First-principles data

FeF2, (001) film, about 10 Å thick, with Cl for the outermost F
functional: DFT (PBEsol)
maximum spin magnetic moment on a single atom: 3.563 μB

MnZn2N3 in Cmc2_1
functional: hybrid DFT (HSE06)
remark: not the ground state
maximum spin magnetic moment on a single atom: 1.944 μB

LaCrS3 in Pnma, (001) surface, 19.4 Å thick film
functional: HISS
maximum spin magnetic moment on a single atom: 3.042 μB

MnCo4Ga3 in R-3m
functional: DFT (PBEsol)
maximum spin magnetic moment on a single atom: 2.912 μB

Ta2VPd9 in P4/mmm, neutral N interstitial, 24-atom cell
functional: DFT (r2SCAN)
remark: not the ground state; doubtful
maximum spin magnetic moment on a single atom: 1.522 μB

Ba3VO5 in I4/mcm
functional: optPBE-vdW
maximum spin magnetic moment on a single atom: 0.834 μB

Al3PSb2 in P3m1, neutral Al vacancy (site 3 of 6), 36-atom cell
functional: DFT (r2SCAN)
maximum spin magnetic moment on a single atom: 0.384 μB

Fe2CoPd8 in C2/m
functional: DFT (PBEsol)
maximum spin magnetic moment on a single atom: 3.137 μB

FeSO4 in Pmn2_1, (100) surface, 8.9 Å thick film
functional: DFT (r2SCAN)
remark: not the ground state; doubtful: the result may have an error that comes from the set-up or the analysis
maximum spin magnetic moment on a single atom: 3.531 μB

keatite (SiO2), F incorporated on the O sublattice (site 1 of 3), 1 out of 24
functional: DFT (r2SCAN)
remark: doubtful: differences from other cells or methods may come from unequal k-meshes, smearings or other settings
maximum spin magnetic moment on a single atom: 0.138 μB

MgV2O2F6 in C2
functional: r2SCAN+rVV10
maximum spin magnetic moment on a single atom: 0.849 μB

layered LiCrO2 in R-3m
functional: mBJ
remark: not the ground state
maximum spin magnetic moment on a single atom: 2.723 μB
observed: ordered moment = 2.68 μB (for Cr, neutron diffraction)

AmI2 in P21/c
functional: DFT (r2SCAN)
maximum spin magnetic moment on a single atom: 6.754 μB

MnSbSe2Br in Pnma
functional: hybrid DFT (HSE06)
remark: not the ground state
maximum spin magnetic moment on a single atom: 4.619 μB

SrCuCo2F8 in Cmmm
functional: DFT (r2SCAN)
maximum spin magnetic moment on a single atom: 2.737 μB

CdCoOS in P4/nmm, (101) surface, 10.2 Å film
functional: hybrid DFT (HSE06)
maximum spin magnetic moment on a single atom: 2.591 μB

CsTbS2 in R-3m, (11-20) surface, 8.1 Å thick film
functional: DFT (PBEsol)
maximum spin magnetic moment on a single atom: 5.860 μB

BaH5O3Br in P4/nmm, N incorporated on the O sublattice (1-fold site), 1 out of 12
functional: rVV10
remark: doubtful: the result may have an error that comes from the set-up or the analysis
maximum spin magnetic moment on a single atom: 0.142 μB

LaTaO4 in Cmc2_1, Ir incorporated on the Ta sublattice, 1 out of 4
functional: DFT (r2SCAN)
remark: doubtful: two programs disagree under PBEsol
maximum spin magnetic moment on a single atom: 0.904 μB

CsNiC2N2Br in I4/mmm
functional: DFT (r2SCAN)
maximum spin magnetic moment on a single atom: 1.626 μB

CuMnBiSe3 in P2_1/m, (010) surface, 7.8 Å thick film
functional: HISS
remark: not the ground state
maximum spin magnetic moment on a single atom: 4.568 μB

Co8Pt3 in C2/m
functional: hybrid DFT (HSE06)
remark: doubtful: the cells may be in different spin or electronic states, so their differences needn't come from the stated change
maximum spin magnetic moment on a single atom: 2.220 μB

NiWO4 in P2/c
functional: hybrid DFT (HSE06)
remark: not the ground state
maximum spin magnetic moment on a single atom: 1.714 μB
observed: ordered moment = 2.25 μB (for Ni, by neutron diffraction, on a single crystal)

L12 FePd3
functional: rev-vdW-DF2
maximum spin magnetic moment on a single atom: 3.212 μB
observed: ordered moment = 2.7 μB (Cu3Au type, for Fe)

La3Co3Sb in P6_3/m, (0001) surface, 4.2 Å thick film
functional: hybrid DFT (HSE06)
maximum spin magnetic moment on a single atom: 0.958 μB

YAlO3 perovskite, W incorporated on the Al sublattice, 1 out of 8
functional: DFT (r2SCAN)
remark: doubtful: differences from other cells or methods may come from unequal k-meshes, smearings or other settings
maximum spin magnetic moment on a single atom: 1.521 μB

ScNiAlO4 in Imma
functional: r2SCAN+rVV10
remark: not the ground state
maximum spin magnetic moment on a single atom: 1.665 μB

LiFePb2O6, (010)-oriented film, around 8 Å in thickness, indices relative to the ordered structure's axes, outermost Pb exchanged for Zr
functional: DFT (LDA)
maximum spin magnetic moment on a single atom: 2.697 μB

SrCaMnO4 in I4mm
functional: DFT (r2SCAN)
maximum spin magnetic moment on a single atom: 2.523 μB

Mn3WO6 in R-3
functional: TASK
remark: not the ground state
maximum spin magnetic moment on a single atom: 4.592 μB
observed: Mn3WO6 (Ni3TeO6-type, R3): ordered moment = 4.4 μB (for Mn, 5 K, neutron powder diffraction)

Li2MnZrSe4 in P2/m
functional: HSE03
remark: not the ground state
maximum spin magnetic moment on a single atom: 4.587 μB

Na4MoN2O2 in P-1, Cl incorporated on the O sublattice (4-fold site), 1 out of 8
functional: r2SCAN+D3(BJ)-ATM
remark: doubtful: differences from other cells or methods may come from unequal k-meshes, smearings or other settings
maximum spin magnetic moment on a single atom: 0.343 μB